DFT results

MnPt₂Se₆, 2D sheet; HSE06; calculated largest energy gap near the Fermi level 0.815 eV; calculated E_LUMO − E_HOMO 0.815 eV; maximum spin magnetic moment on a single atom 3.745 μB
Ba₃Y₄O₉ (R3, no. 146), point defect K(Y) (site 2 of 4), 1 out of 8; DD-RSH-CAM (remark: doubtful); calculated largest energy gap near the Fermi level 2.265 eV [measured: undoped Ba3Y4O9 (R3): band gap = 5.59 eV (powder, diffuse reflectance)]
CaSb₂F₁₂ (C2, no. 5), neutral point defect Oᵢ, supercell of 45 atoms; HSE06+D3(BJ); calculated largest energy gap near the Fermi level 5.727 eV; calculated E_LUMO − E_HOMO 5.727 eV
ordered K₀.₆Na₀.₄I (Immm, no. 71), point defect S(I) (next to 4 K and 2 Na), 1 out of 15; evGW@r²SCAN (remark: doubtful); calculated largest energy gap near the Fermi level 4.228 eV
LuScS₂Br₂, point defect Te(Br) (next to 2 Lu) in a sheet, 1 out of 12; HSE06; calculated largest energy gap near the Fermi level 1.492 eV; calculated E_LUMO − E_HOMO 1.492 eV; total magnetization of the cell 1 μB; maximum spin magnetic moment on a single atom 0.630 μB
BaNi₂P₂O₈ (R3̄, no. 148), point defect Si(P), 1 out of 8; r2SCAN (remark: not the ground state); calculated largest energy gap near the Fermi level 2.408 eV; calculated E_LUMO − E_HOMO 0.151 eV
Ti₃Pt₂NiSi₃ (P3m1, no. 156), neutral point defect V(Ni), supercell of 36 atoms; optB88-vdW; calculated largest energy gap near the Fermi level 0.597 eV; calculated E_LUMO − E_HOMO 0.597 eV
Ba₂GeP₂ (P2₁/c, no. 14), point defect B(Ge), 1 out of 8; HSE06 (remark: doubtful); calculated largest energy gap near the Fermi level 0.464 eV
MgPbBr₄ (P2/m, no. 10); HSE06+D3(BJ); calculated largest energy gap near the Fermi level 3.773 eV; calculated E_LUMO − E_HOMO 3.773 eV
ordered ZnS₀.₅Se₀.₅ (Pmm2, no. 25), point defect P(S) (site 1 of 3), 1 out of 6; HSE06 (remark: doubtful: the k-mesh, or the interpolation on it, may be too coarse); calculated largest energy gap near the Fermi level 2.489 eV
Ge₂N₂O (Cm, no. 8); HISS; calculated largest energy gap near the Fermi level 5.434 eV; calculated E_LUMO − E_HOMO 5.434 eV
Ga5AlN2P4 (Cm), neutral P-on-Ga antisite (site 1 of 5), 36-atom cell; HSE06 (remark: doubtful: the cell's symmetry or starting geometry may have kept it from a lower structure); calculated largest energy gap near the Fermi level 1.050 eV; calculated E_LUMO − E_HOMO 0.000 eV
ilmenite CdSnO3 (R-3), Si substituting for O, 1 in 24; HSE06; calculated largest energy gap near the Fermi level 1.689 eV; calculated E_LUMO − E_HOMO 1.058 eV [measured: undoped CdSnO3 (ilmenite, R-3): band gap = 3.07 eV]
PbCO₂Cl (C2/m, no. 12), point defect B(C), 1 out of 8; LDA (remark: doubtful); calculated largest energy gap near the Fermi level 1.322 eV
MnTeMoO₆, point defect N(O) (3-fold site) in a sheet, 1 out of 24; HSE03 (remark: not the ground state; doubtful); calculated largest energy gap near the Fermi level 1.069 eV
Sr₂FeO₃F (I4mm, no. 107), point defect Mg(Fe), 1 out of 4; DD-RSH-CAM; calculated largest energy gap near the Fermi level 4.457 eV; calculated E_LUMO − E_HOMO 0.000 eV; total magnetization of the cell 4 μB; maximum spin magnetic moment on a single atom 4.284 μB
TiClI₂ (Cmcm, no. 63), neutral point defect V(Cl), supercell of 32 atoms; HSE06+D3(BJ); calculated largest energy gap near the Fermi level 0.770 eV; calculated E_LUMO − E_HOMO 0.770 eV; total magnetization of the cell 7 μB; maximum spin magnetic moment on a single atom 0.902 μB
CaBe2N2 (I4/mcm), Se substituting for N, 1 in 16; HSE06; calculated largest energy gap near the Fermi level 3.392 eV; calculated E_LUMO − E_HOMO 0.000 eV
chalcopyrite AgAlTe2, bismuth-for-aluminum substitution, 1 out of 8; r²SCAN-L; calculated largest energy gap near the Fermi level 1.360 eV; calculated E_LUMO − E_HOMO 1.360 eV [measured: undoped AgAlTe2 (chalcopyrite, I-42d): band gap = 2.2 eV]
Sr₃V₂O₈ (strontium orthovanadate) (R3̄m, no. 166), point defect In(Sr) (10-fold site), x_In = 16.7%; r2SCAN (remark: doubtful: the moment doesn't fit the electron count, so bands are partly filled on this k-mesh); calculated largest energy gap near the Fermi level 1.287 eV; calculated E_LUMO − E_HOMO 0.000 eV [measured: undoped Sr3V2O8 (R-3m): band gap = 3.45 eV (powder, 295 K, UV-visible diffuse reflectance)]
Ga₅PAs₃Sb (R3m, no. 160); HSE06; calculated largest energy gap near the Fermi level 0.466 eV; calculated E_LUMO − E_HOMO 0.466 eV
UMnO4 (Imma), Cu substituting for Mn, 1 in 4; HSE06 (remark: doubtful); calculated largest energy gap near the Fermi level 0.235 eV; calculated E_LUMO − E_HOMO 0.000 eV; total magnetization of the cell 14 μB; maximum spin magnetic moment on a single atom 4.357 μB
In7GaP7As (Pm), Si substituting for P (site 5 of 7), 1 in 14; r2SCAN; calculated largest energy gap near the Fermi level 0.572 eV; calculated E_LUMO − E_HOMO 0.000 eV
AcFI₂, point defect Te(I) in a sheet, 1 out of 18; TASK; calculated largest energy gap near the Fermi level 3.918 eV
Ag2GaBSe4 (I-4); DD-RSH-CAM; calculated largest energy gap near the Fermi level 2.101 eV; calculated E_LUMO − E_HOMO 2.101 eV
ZrGeO4 (C2/c), Na substituting for Zr, 1 in 4; PBEsol+SOC; calculated largest energy gap near the Fermi level 3.128 eV; calculated E_LUMO − E_HOMO 0.000 eV
InAl₂N₃ (Cc, no. 9), neutral point defect V(N) (site 2 of 3), supercell of 36 atoms; HSE06; calculated largest energy gap near the Fermi level 1.938 eV; calculated E_LUMO − E_HOMO 0.720 eV; total magnetization of the cell 1 μB; maximum spin magnetic moment on a single atom 0.072 μB
HgZn₂Se₂Te (P3m1, no. 156), point defect Fe(Zn) (next to 4 Se), 1 out of 8; r²SCAN0 (remark: doubtful); calculated largest energy gap near the Fermi level 1.753 eV
Na₃TeH (P6₃/mmc, no. 194), point defect S(Te), 1 out of 6; HSE06; calculated largest energy gap near the Fermi level 3.412 eV; calculated E_LUMO − E_HOMO 3.412 eV
Ti3SeO8 (P1), S substituting for O (site 3 of 8), 1 in 24; PBEsol; calculated largest energy gap near the Fermi level 1.633 eV; calculated E_LUMO − E_HOMO 1.633 eV
anti-Ruddlesden–Popper Ca₄Bi₂O, point defect N(O), 1 out of 5; PBEsol; calculated largest energy gap near the Fermi level 0.693 eV; calculated E_LUMO − E_HOMO 0.000 eV
rhombohedral bismuth telluride (R3̄m, no. 166); rev-vdW-DF2; calculated largest energy gap near the Fermi level 0.403 eV; calculated E_LUMO − E_HOMO 0.403 eV [measured: band gap = 0.17 eV (rhombohedral tetradymite)]